First-principles data

r2SCAN+U predicts that O3-sodium cobalt oxide has a calculated direct band gap of 2.88 eV.
r2SCAN+rVV10 predicts that RuAgF7 (space group P21/m, no. 11) has a calculated direct band gap of 0.80 eV.
hybrid DFT (HSE06) predicts that Ba2WO5 (space group P4mm) has a calculated direct band gap of 4.72 eV. Measurements on Ba2WO5 (Pnma) find a band gap of 3.9 eV (powder, UV-vis diffuse reflectance).
hybrid DFT (HSE06) gives LuBa2O3Br (space group P4/nmm, no. 129) a calculated direct band gap of 4.88 eV.